Calculated properties

Crystal & Symmetry & Case & measured & Method & Result \\
\hline
ZnGaAsS & R3m & +0.8% biaxial strain in the (0001) plane & - & DFT-PBEsol & calculated lowest direct bandgap 0.876 eV \\
Al$_{4}$SnSb$_{2}$Se & I$\bar{4}$2m, #121 & on the lattice of Ga4SnSb2Se & - & HSE12s & calculated lowest direct bandgap 1.532 eV; harmonic mean of the directional hole effective masses 0.303 m_e \\
Y$_{4}$Hf$_{3}$Ti$_{3}$O$_{18}$ & Cm, #8 & - & - & DFT-HSE06 & calculated lowest direct bandgap 4.164 eV; harmonic mean of the directional hole effective masses 1.341 m_e \\
GeSe$_{2}$ & I$\bar{4}$2d, #122 & +1.6% biaxial strain in the (001) plane & unstrained GeSe2 (P21/c): band gap = 2.74 eV (at an unstated temperature) & GW (G0W0@HSE06) & calculated lowest direct bandgap 3.443 eV \\
BaSr$_{2}$MgAs$_{2}$O & I4mm, #107 & - & - & DFT-PBEsol & calculated lowest direct bandgap 1.065 eV \\
WAlO$_{4}$ & C2/m, #12 & +3% biaxial strain in the (100) plane & - & DFT-HSE06 & calculated lowest direct bandgap 2.329 eV; strain energy 23.39 meV per atom; mean biaxial stress (tension positive) 12.68 GPa \\
SiO$_{2}$ & P6$_{2}$22, #180 & - & SiO2 (P42/mnm): optical gap = 8.75 eV (single crystal, 290 K, optical absorption threshold) & HSE12s & calculated lowest direct bandgap 8.067 eV \\
Ba$_{3}$CaHf$_{2}$O$_{8}$ & P$\bar{3}$m1, #164 & - & - & evGW0@r2SCAN & calculated lowest direct bandgap 5.649 eV \\